ordered Cs2.5Na0.5H2F (Cmmm)
functional: PBEsol
volume: 27 Å³/atom

InGa6As7 (I-4m2)
functional: PBEsol
volume: 23 Å³/atom

MoRuRhPt (Pmmm)
functional: optB88-vdW
volume: 15 Å³/atom

CdV2O6 (C2/m)
functional: PET-OMAD-S (machine-learned potential)
volume: 14 Å³/atom
measured: volume = 12.01 Å³/atom (diffraction)

strontium stannate (R-3c)
functional: MACE-MPA-0 (machine-learned potential)
volume: 14 Å³/atom
measured: SrSnO3 (Pnma): volume = 13.07 Å³/atom (diffraction)

CdPbF6 (R-3)
functional: optPBE-vdW
volume: 16 Å³/atom

GaAl2PAs2 (P3m1), under 1 GPa
functional: r2SCAN
volume: 22 Å³/atom

In2SnI4 (C2/m), at 1.5 GPa
functional: r2SCANh+SOC
volume: 37 Å³/atom

SrMgAu2 (P4/mmm)
functional: r2SCAN+SOC
volume: 22 Å³/atom

CaSnAs2O8 (C2/m)
functional: MACE-MPA-0 (machine-learned potential)
volume: 14 Å³/atom

SnBr2I2 (C2/c)
functional: r2SCAN+D3(BJ)
volume: 42 Å³/atom

Ta2WB6 (R-3m)
functional: r2SCAN+rVV10
volume: 9 Å³/atom

Li2CdSiSe2Te2 (Fmm2)
functional: r2SCAN
volume: 27 Å³/atom

Ag7Sn (Fm-3m), +1.5% isotropic strain within the (111) plane
functional: N12
volume: 18 Å³/atom

Al4N3As (Pmm2)
functional: r2SCAN
volume: 13 Å³/atom

Ta3Cr (P4/mmm), -2% isotropic strain within the (100) plane
functional: PBEsol
volume: 16 Å³/atom

Au3VTe4 (P-43m)
functional: PET-OMAD-S (machine-learned potential)
volume: 30 Å³/atom

Cs3F2Br (P-3m1)
functional: r2SCAN
volume: 33 Å³/atom

PtCoNi2Ge2 (P4mm)
functional: MACE-MPA-0 (machine-learned potential)
volume: 13 Å³/atom

MgCdPd3Si (R3m)
functional: vdW-DF3-opt2
volume: 16 Å³/atom

Ba2AuTlO4 (P4/mmm)
functional: r2SCAN
volume: 20 Å³/atom

KLiTlSb (R3m)
functional: AM05
volume: 33 Å³/atom

RaInO6I (P312)
functional: r2SCAN+D3(BJ)-ATM
volume: 17 Å³/atom

Zn2Si (Fm-3m), +2% isotropic strain within the (001) plane
functional: HSE06
volume: 17 Å³/atom